According to SevenNet-0 (machine-learned potential), rhombohedral GaW2C (space group R-3m) (lattice parameters set to Nb2GaC values) has a c44 of 10.27 GPa, a ν (Hill average) of 0.284, a longitudinal wave velocity of the polycrystalline aggregate of 2.512 km/s, a v_t (polycrystal) of 1.379 km/s and a Θ_D (elastic) of 186.3 K.
According to PET-MAD-S 1.6 (machine-learned potential), tetragonal K4Zn4As2BiSb (space group I4mm) has a c44 of 14.67 GPa, a ν (Hill average) of 0.239, a longitudinal wave velocity of the polycrystalline aggregate of 3.243 km/s, a v_t (polycrystal) of 1.900 km/s and a Θ_D (elastic) of 209.1 K.
At the SevenNet-0 (machine-learned potential) level, Mo2CrRuN4 (space group P3m1) shows a c44 of 51.13 GPa, a ν (Hill average) of 0.383, a longitudinal wave velocity of the polycrystalline aggregate of 7.288 km/s, a v_t (polycrystal) of 3.171 km/s and a Θ_D (elastic) of 500.8 K.
According to MACE-MPA-0 (machine-learned potential), trigonal Pt7Ir2 (space group P-31m) has a c44 of 67.95 GPa, a ν (Hill average) of 0.369, a longitudinal wave velocity of the polycrystalline aggregate of 4.229 km/s, a v_t (polycrystal) of 1.928 km/s and a Θ_D (elastic) of 260.4 K.
At the PET-OMat-S (machine-learned potential) level, Hf2MnIr2NiAl2 (space group P-4m2) shows a c44 of 80.11 GPa, a ν (Hill average) of 0.326, a longitudinal wave velocity of the polycrystalline aggregate of 4.705 km/s, a v_t (polycrystal) of 2.391 km/s and a Θ_D (elastic) of 323.7 K.
According to PET-OMat-S (machine-learned potential), rhombohedral Al3Ag3Co (space group R3m) has a c44 of 28.45 GPa, a ν (Hill average) of 0.348, a longitudinal wave velocity of the polycrystalline aggregate of 4.491 km/s, a v_t (polycrystal) of 2.166 km/s and a Θ_D (elastic) of 288.1 K.
According to r2SCAN, Ta3MoCo2Cu2 (space group P4mm) has a c44 of 84.87 GPa and a largest local spin magnetic moment μ_spin of 1.257 μB.
According to CHGNet 0.3.0 (machine-learned potential), tetragonal VPbNO2 (space group P4/mmm) has a c44 of 72.12 GPa, a ν (Hill average) of 0.310, a longitudinal wave velocity of the polycrystalline aggregate of 5.527 km/s, a v_t (polycrystal) of 2.900 km/s and a Θ_D (elastic) of 422.1 K.
At the r2SCAN level, rhombohedral Zn4Co3 (space group R-3m) (lattice parameters set to Ir3Zn4 values) (remark: doubtful: a control may not isolate what it is meant to, or may not be quite as described) shows a c44 of -0.30 GPa and a largest local spin magnetic moment μ_spin of 1.806 μB.
According to PBEsol, rhombohedral FeAg2Se2O6 (space group R-3m) (remark: not the ground state) has a c44 of -7.54 GPa and a largest local spin magnetic moment μ_spin of 3.493 μB.
At the PBEsol+SOC level, trigonal ordered Ga1.5Al1.5P2N (space group P3m1) shows a c44 of 46.30 GPa, a ν (Hill average) of 0.283, a Vickers hardness (empirical model) of 7.941 GPa, a longitudinal wave velocity of the polycrystalline aggregate of 6.909 km/s, a v_t (polycrystal) of 3.803 km/s and a Θ_D (elastic) of 492.5 K.
At the SevenNet-l3i5 (machine-learned potential) level, tetragonal In2Cu2NiAuTa2 (space group P-4m2) (remark: doubtful: it relaxed to a cell whose proportions differ from the given one's by over 8%) shows a c44 of 30.86 GPa, a ν (Hill average) of 0.415, a longitudinal wave velocity of the polycrystalline aggregate of 3.934 km/s, a v_t (polycrystal) of 1.503 km/s and a Θ_D (elastic) of 201.2 K.
At the MACE-MPA-0 (machine-learned potential) level, tetragonal Ni8AuPtV2 (space group P-4m2) shows a c44 of 102.6 GPa, a ν (Hill average) of 0.314, a longitudinal wave velocity of the polycrystalline aggregate of 5.657 km/s, a v_t (polycrystal) of 2.947 km/s and a Θ_D (elastic) of 425.5 K.
At the PBEsol level, rhombohedral TlGdSe2 (space group R-3m) shows a c44 of 30.02 GPa, a largest local spin magnetic moment μ_spin of 6.770 μB, a ν (Hill average) of 0.263, a longitudinal wave velocity of the polycrystalline aggregate of 3.163 km/s, a v_t (polycrystal) of 1.794 km/s and a Θ_D (elastic) of 194.9 K.
According to PET-MAD-S 1.6 (machine-learned potential), rhombohedral Ga4Mg5Au (space group R-3m) has a c44 of 30.08 GPa, a ν (Hill average) of 0.322, a longitudinal wave velocity of the polycrystalline aggregate of 4.019 km/s, a v_t (polycrystal) of 2.061 km/s and a Θ_D (elastic) of 257.7 K.
At the LDA level, fluorite-type LaH2 shows a c44 of 47.56 GPa, a ν (Hill average) of 0.298, a longitudinal wave velocity of the polycrystalline aggregate of 4.556 km/s, a v_t (polycrystal) of 2.446 km/s and a Θ_D (elastic) of 335.0 K. In the lab, LaH2 (Fm-3m) shows a Debye temperature of 348 K (calorimetric, low-temperature heat capacity).